Computed values

formula & symmetry & system & theory & remark & result & experimental value \\
\hline
tetragonal NbRu$_{2}$ & I4/mmm & - & DFT-PBEsol & - & compression modulus 266 GPa & - \\
trigonal Hf$_{2}$N$_{3}$Ti & P$\bar{3}$m1 & - & DFT-PBEsol & without LO-TO splitting & maximum zone-center phonon frequency (no LO-TO splitting) 552 1/cm & - \\
rhombohedral AlN$_{4}$Sc$_{3}$ & R$\bar{3}$m & - & DFT-PBEsol & - & minimum optical phonon frequency ω$_{min}$ at the Γ point (imaginary modes negative) 150.9 1/cm; Tr(κ$_{L}$)/3 at 300 K 21.05 W/m-K; 300 K lattice thermal conductivity (LTC) transverse to the c axis 21.98 W/m-K; κ$_{L}$,c(300 K) 19.19 W/m-K; isotropic average of the lattice thermal conductivity tensor at 300 K in the absence of isotopic disorder 21.06 W/m-K & - \\
tetragonal AgRuTiW & P4mm & - & DFT-r2SCAN & - & formation enthalpy 0.0 eV atom⁻¹ & - \\
trigonal IrPt$_{2}$Rh & P3m1 & - & DFT-r2SCAN & without LO-TO splitting & maximum zone-center phonon frequency (no LO-TO splitting) 222 1/cm & - \\
YAlN2 & P3m1 & +2% biaxial strain in the (0001) plane & DFT-PBEsol & - & average electron effective mass 0.24 m_e & - \\
tetragonal Al$_{2}$PSb & P$\bar{4}$m2 & ε_[001] = +1.5%, uniaxial & DFT-PBEsol & - & aggregate compressional wave velocity V$_{P}$ 5.712 km s⁻¹; v$_{t}$ (polycrystal) 3.208 km s⁻¹; Debye temperature (elastic) 365.6 K & - \\
2H-carborundum & P6$_{3}$mc & - & DFT (LDA) & - & cell volume per atom 10 Å³/atom & volume 10.34 Å³/atom (diffraction) \\